Calculated properties

According to SevenNet-0 (machine-learned potential), CsKCu₂C₄ (space group P4/mmm, no. 123) has a heat of formation of 0.20 eV atom⁻¹.
According to rev-vdW-DF2, Sb₆S₄Se₂Te₃ (space group Cm, no. 8) has a unit-cell parameter a of 21.20 Å, a lattice constant b of 4.080 Å, a lattice parameter c of 9.980 Å, a calculated density of 5.559 g/cm3, a ⟨dNN⟩ of 2.818 Å and a cell angle beta (conventional cell) of 104.4 degrees.
According to r²SCAN, HgPb₃Se₂Te₂ (space group Cmmm, no. 65) (biaxially strained by +2.4% in the (010) plane) (remark: doubtful) has an E_strain of 13.16 meV/atom.
According to GGA-PBEsol, Ti₆Ge₂Si (space group P6̄2m, no. 189) (remark: without LO-TO splitting) has a highest optical phonon frequency at Γ of 470 cm^-1.
According to r²SCAN, MgGeO₃ (magnesium metagermanate) (space group R3̄, no. 148) (ordered R3̄ structure with 62% unlike-atom pairs) has a volume of 9.9 Å³/atom. As measured, MgGeO3 (C2/c) has a volume of 10.88 Å³/atom (293 K, diffraction).
According to DFT-LDA, C10H24Cu2N4O8 (space group P-1) (at 2 GPa) (remark: not the ground state; doubtful) has a hole effective mass (harmonic mean over directions) of 2.965 mₑ.
According to GGA-PBEsol, YHgPb (space group P6₃mc, no. 186) has a near-Fermi-level density of states (DOS, window half-width ≈ 0.2 eV) of 0.379 states/eV per atom.
According to TM, Hf₆ZnBi₂ (space group P6̄2m, no. 189) (remark: doubtful: it includes the strain energy of another functional's geometry) has a heat of formation of -0.25 eV atom⁻¹.
At the MACE-MPA-0 (machine-learned potential) level, Lu₄Si₃GeO₁₄ (space group R3̄m, no. 166) shows a Hill shear modulus of 116.3 GPa, an E_Hill of 295.7 GPa, a C11 of 369.1 GPa, a C12 of 131.0 GPa, a C13 of 158.0 GPa and a C33 of 306.5 GPa.
At the vdW-DF-C09 level, Sr₂CuPd₃P₄ (space group P4̄m2, no. 115) (biaxially strained by -1.5% in the (001) plane) shows a computed band-gap energy of 0.00 eV.
At the HSE level, Sc₂Rh₄ZnPb (space group R3̄m, no. 166) shows a computed band-gap energy of 0.00 eV.
At the HSE level, LaCoNb2O7Br (space group P4/mmm) (+1.5% biaxial strain in the (001) plane) shows a maximum site-projected spin moment of 2.701 Bohr magnetons.
According to HSE, In₂S₃ (indium sulfide) (space group Cc, no. 9) has a computed lowest direct band-gap energy E_dir of 2.726 eV and a hole effective mass (harmonic mean over directions) of 1.033 mₑ. In the lab, In2S3 (β, I41/amd) shows a smallest direct gap of 2.03 eV (300 K, optical).
According to HSE06+D3(BJ), C4H4N8 (space group P21/c) (at 2 GPa) has an electron band mass of 1.39 mₑ.
According to WC, CsCN (cesium cyanide) (space group Pmmn, no. 59) (remark: doubtful) has an electron band mass of 1.08 mₑ.
According to r2SCAN+D3(BJ), AsS₂ (space group C2/m, no. 12) has a hole effective mass (harmonic mean over directions) of 0.312 mₑ.